DFT results

formula, symmetry, system, theory, remark, result, measured
HoTiGe, P4/nmm, -, PBEsol, -, mean atomic volume 20.4 A^3/atom, volume 20.34 Å³/atom (diffraction)
Cu2SiGeAs2S2, R3m, 1 + 1 superlattice, HSE06, -, calculated band gap 0.76 eV, -
Al4NiAg2Co, No. 47, -, MACE-MPA-0 (machine-learned potential), -, Debye characteristic temperature from elastic data 356.6 K, -
dimagnesium carbide, No. 225, -, HSE06, -, strong-absorption onset (α = 10 μm⁻¹) 3.066 eV; R(589 nm) 23.86 %; index of refraction at 589 nm 2.910; extinction coefficient κ (λ = 589 nm) 0.001; index of refraction at 193 nm 2.092; extinction coefficient κ (λ = 193 nm) 1.391, -
Cd2SeS, No. 156, 2 + 2 superlattice, HSE06, -, mean atomic volume 27.3 A^3/atom, -
Ni4LuYSb2, No. 187, 1 + 1 superlattice, PET-OMat-S (machine-learned potential), -, formation energy from the elements -0.59 eV/atom, -
CdZnCr2Hf4, No. 47, 1 + 1 superlattice, r2SCAN+rVV10, -, formation energy from the elements 0.04 eV/atom, -
Zn2Sc3Y3N2, No. 166, 2 + 2 superlattice, HSE06, doubtful: it includes the strain energy of another functional's geometry, formation energy from the elements -0.95 eV/atom, -
PtTi2, No. 139, -, PBEsol, -, elastic stiffness c33 237.3 GPa; elastic stiffness c44 104.1 GPa; largest normal-mode wavenumber at the simulation cell's Brillouin-zone center 329.0 cm⁻¹; Voigt-Reuss-Hill Poisson ratio ν_VRH 0.304; polycrystalline longitudinal elastic wave velocity vl 5.223 km/s; vt (polycrystal) 2.772 km/s, -
MgAgSc2, No. 63, -, LDA, -, mean density of states in a window of roughly ±0.4 eV centred on EF 1.030 states/eV per atom, -
Ir2TaScSb2, No. 31, -, PBEsol, -, mean atomic volume 20.0 A^3/atom, -
MnNiSeS, Pmm2, 1 + 1 superlattice, optPBE-vdW, -, mean density of states in a window of roughly ±0.4 eV centred on EF 0.763 states/eV per atom, -
MnP-type rhodium germanide, -, -, HSE06, -, mean density of states in a window of roughly ±0.4 eV centred on EF 0.319 states/eV per atom, -
HfSiO4, I41/amd, -, PBE0, -, calculated band gap 8.01 eV, HfSiO4 (amorphous): band gap 6.0 eV
Cu2GeTeSe2, No. 36, -, N12, -, median of the optical transition energies 2.320 eV, -
Hf4ZnSn, P4/nmm, 2 + 2 superlattice, HSEsol, -, mean atomic volume 20.5 A^3/atom, -
NbSeS, No. 160, 4 + 4 superlattice, rVV10, -, mean atomic volume 21.3 A^3/atom, -
Nb2GaC, R3m, -, r2SCAN, -, mean density of states in a window of roughly ±0.4 eV centred on EF 0.346 states/eV per atom, -
Cu2LaLiP2, No. 164, -, PET-MAD-S 1.6 (machine-learned potential), -, Voigt–Reuss–Hill shear modulus 45.88 GPa; modulus of elasticity (Hill average) 117.1 GPa; elastic stiffness c11 181.1 GPa; elastic stiffness c12 46.11 GPa; elastic stiffness c13 47.33 GPa; elastic stiffness c33 144.5 GPa, -
B2 AlPd, No. 221, -, PET-OMat-S (machine-learned potential), -, Voigt–Reuss–Hill shear modulus 50.62 GPa; modulus of elasticity (Hill average) 136.4 GPa; elastic stiffness c11 183.6 GPa; elastic stiffness c12 130.9 GPa; elastic stiffness c44 78.29 GPa; Voigt-Reuss-Hill Poisson ratio ν_VRH 0.347, -
Fe3MnZr4, No. 123, -, HSE06, -, formation energy from the elements 0.30 eV/atom, -
rock-salt scandium nitride, -, -, PBEsol, -, bulk modulus K 214 GPa, "bulk modulus 221 GPa (powder, synchrotron XRD in a diamond anvil cell to 53.9 GPa)"
Cu4AgCo, No. 12, 2 + 2 superlattice, r2SCAN, -, mean density of states in a window of roughly ±0.4 eV centred on EF 0.423 states/eV per atom; spin polarization near the Fermi level -29.81 %; largest local magnetic moment (spin contribution) 1.892 μ_B, -
InZr2N, No. 166, -, PBEsol, -, formation energy from the elements -1.21 eV/atom, -
CdMgTe2, No. 123, -, PET-OMAD-S (machine-learned potential), -, mean atomic volume 26.4 A^3/atom, -
InZnAsS, No. 160, -, HSE03, -, calculated band gap 0.74 eV, -
Ir3PtNi2, P3m1, -, r2SCAN, doubtful: it includes the strain energy of another functional's geometry, formation energy from the elements 0.10 eV/atom, -
TiZrMg2O6, No. 146, 1 + 1 superlattice, rigid-ion Morse (force field), -, Debye characteristic temperature from elastic data 716.6 K, -
Zn2VS4, I-4, -, optPBE-vdW, doubtful: it includes the strain energy of another functional's geometry, formation energy from the elements -0.81 eV/atom, -
δ-Pd2Al3, P-3m1, -, PBEsol, -, mean atomic volume 15.8 A^3/atom, -
Sn2GaHf, No. 139, -, r2SCAN, -, mean atomic volume 21.3 A^3/atom, -
NbSeSH, P3m1, 3 + 3 superlattice, HSE06+D3(BJ), -, harmonic average of the effective mass of holes over crystal directions 1.502 m_0; Voigt–Reuss–Hill shear modulus 50.71 GPa; modulus of elasticity (Hill average) 123.1 GPa; Voigt-Reuss-Hill Poisson ratio ν_VRH 0.214, -